| crystal | space group | system | functional | remark | result | experimental value |
|---|---|---|---|---|---|---|
| Cd3 Hg1 S4 Se2 Zn2 | P1 | - | GGA-PBEsol | - | hole effective mass mh* harmonically averaged over directions 0.228 m0; mixing energy relative to Cd3Hg3S4Se2 and Zn3Cd3S4Se2 in the P1 structure -4.314 meV per atom | - |
| As3 Ca3 Mg6 P2 Sb1 | P31m | - | r2SCAN meta-GGA | - | effective mass of electrons 0.38 m0 | - |
| Ga3AlSb4 | C2221 | Pb substituting for Al, 1 in 4 | GGA-PBEsol | doubtful | energy of substitution 1.19 eV | - |
| IrRh2Co4 | Imm2 | - | r2SCAN meta-GGA | doubtful | mixing energy relative to Ir3Co4 and Rh3Co4 in the Imm2 structure 6.748 meV per atom | - |
| InGa2Al3P6 | P3m1 | neutral Al vacancy (site 3 of 3), 48-atom cell, from the pure elements | r2SCAN+rVV10 | - | E_f 5.11 eV | - |
| Ge1 Ir1 La1 | P63/mmc | - | r2SCAN meta-GGA | - | lattice parameter a 4.256 Å; unit-cell parameter c 8.613 Å; D_calc 9.926 g/cc; nearest-neighbor distance averaged over all atoms 2.727 Å; minimum nearest-neighbour distance 2.457 Å | - |
| Cd8 S3 Se5 | P3m1 | antimony incorporated on the selenium sublattice (Sb(Se)) (site 2 of 5), 1 in every 15 substituted | DD-PBE0 | - | calculated energy separation between the highest filled and lowest empty states 0.000 eV | - |
| Mo1 S1 Se3 W1 | P21/m | sheet, 2L | HSE06@PBE | - | calculated lowest direct bandgap 2.005 eV | - |
| ThSi2-type YSi2 | - | platinum incorporated on the silicon sublattice (Pt(Si)), 1 in every 20 substituted | r2SCAN+D3(BJ)-ATM | - | energy of substitution -3.40 eV | - |
| Br4 Ca1 Rb2(001) surface | C2/m | 8.1 Å thick film | HISS | - | calculated lowest direct bandgap 5.534 eV | - |
| Ca4 Sr3 | - | (101) film, ~9 Å thick ({710} of the parent cubic lattice), outermost Ca replaced by Y | GGA-PBEsol | - | nearest-neighbor distance averaged over all atoms 3.695 Å; thickness t measured between outermost atomic centres 7.321 Å; first-neighbor distance from a substitutional site to the film's host atoms 3.464 Å | - |
| Al5 In1 | P4/mmm | silicon incorporated on the aluminum sublattice (Si(Al)) (site 1 of 3), 1 in every 20 substituted | GGA-PBEsol | - | density of electronic states g(E) within roughly 0.4 eV on either side of the Fermi level 0.406 states/eV per atom | - |
| Li2SrSnSe4 | I-42m | - | HSE06 hybrid DFT | - | calculated maximum bandgap in the neighbourhood of the Fermi energy 2.652 eV; calculated energy separation between the highest filled and lowest empty states 2.652 eV | - |
| orthorhombic Sb2Se3 | Pnma | - | r2SCAN+D3(BJ) | - | lattice parameter a 12.00 Å; lattice constant b 3.984 Å; unit-cell parameter c 11.55 Å | a = 11.68 Å (300 K, on the paper's own axes) |
| Ir1 V9 | C2/m | - | r2SCAN meta-GGA | - | atomic volume 13.2 Å^3/atom | - |
| Br6 Cd1 In1 Tl1 | P312 | - | SG4 | - | one-third of the trace of the high-frequency dielectric tensor 3.887; long-wavelength refractive index n∞ averaged over polarisation directions 1.972 | - |
| Ni1 Rh4 | I4/m | - | HSE06 hybrid DFT | - | density of electronic states g(E) within roughly 0.4 eV on either side of the Fermi level 1.048 states/eV per atom | - |
| Ac4Cu4O4SeS3 | I4mm | - | HSE06 hybrid DFT | - | lattice parameter a 5.813 Å; unit-cell parameter c 17.57 Å; D_calc 7.838 g/cc; nearest-neighbor distance averaged over all atoms 2.441 Å; average distance from Cu to its 6 nearest neighbors 2.569 Å | - |
| Fe1 Mn1 Ni12 Pt2 | P4/mmm | neutral nickel-on-platinum antisite defect (Ni(Pt)) (site 2 of 2), 32-atom supercell, referenced to the pure elements | SOGGA11 | doubtful: it includes the strain energy of another functional's geometry | E_f -0.07 eV | - |
| Ga2 In1 Ni2 | P-3m1 | - | mBEEF | - | density of electronic states g(E) within roughly 0.2 eV on either side of the Fermi level 0.305 states/eV per atom | - |
| rutile TiO2 | P42/mnm | - | HSE06 hybrid DFT | - | lattice parameter a 4.583 Å; unit-cell parameter c 2.947 Å; D_calc 4.284 g/cc; nearest-neighbor distance averaged over all atoms 1.941 Å; average distance from Ti to its 6 nearest neighbors 1.953 Å | a = 4.58 Å (rutile), density = 4.25 g/cm³ (rutile, from X-ray cell) |
| Cd1 Cl6 Mn1 Na2 | R3 | neutral native manganese interstitial (Mn(i)), 30-atom supercell, referenced to the pure elements | MS0 | doubtful: it includes the strain energy of another functional's geometry | E_f 1.76 eV | - |
| C2 P1 S1 V4(11-20) surface | P-6m2 | 7.6 Å thick film | GGA-PBEsol | - | nearest-neighbor distance averaged over all atoms 2.049 Å; slab thickness between the outermost nuclei 8.877 Å; minimum nearest-neighbour distance 1.909 Å | - |
| hcp Fe | P63/mmc | substitutional titanium dopant (Ti(Fe)), 1 in every 36 substituted | GGA-PBEsol | doubtful | density of electronic states g(E) within roughly 0.4 eV on either side of the Fermi level 1.262 states/eV per atom; spin polarisation near the Fermi level -0.98 %; highest spin moment of any atom 0.838 Bohr magnetons | - |
| Mg2 Si1 | P4/nmm | - | MACE-MPA-0 (machine-learned potential) | - | formation energy per atom -0.02 eV per atom | Mg2 Si1 (Fm-3m): formation enthalpy = -67 kJ/mol |
| Sn5Ge7 | P3 | As substituting for Ge (next to 1 Ge and 3 Sn), 1 in 21 | GGA-PBEsol | doubtful | energy of substitution 0.07 eV | - |
| Ga3 Ti5 | I4/mcm | - | HISS | - | net magnetic moment μ 0.45 μB/atom | - |
| Ba2 Pt1 Si1 | R3m | neutral platinum monovacancy (V(Pt)), cell size N_atoms = 28 | v2-sregTM | - | density of electronic states g(E) within roughly 0.4 eV on either side of the Fermi level 0.793 states/eV per atom | - |
| Pb2 S1 Se2 Sn1(100) surface | Imm2 | 8.4 Å thick film | SCAN | - | E_vac − E_CBM 3.49 eV | - |
| Bi2 Ca1 Sr1 Zn1 | Cmc21 | - | HSE06 hybrid DFT | - | D_calc 6.223 g/cc; nearest-neighbor distance averaged over all atoms 3.020 Å; lattice parameter a 4.703 Å; lattice constant b 17.10 Å; unit-cell parameter c 8.108 Å; average distance from Ca to its 5 nearest neighbors 3.269 Å | - |
| antiperovskite Ca3SnO | Pm-3m | Te substituting for Sn, 1 in 7 | r2SCAN meta-GGA | - | lattice parameter a 4.814 Å; average distance from the dopant site to its 12 nearest neighbors 3.469 Å; volumetric strain based on volume per atom -0.177 % | - |
| InAlS2 | C2/m | - | r2SCAN meta-GGA | - | average distance from S to its 2 nearest neighbors 2.246 Å | - |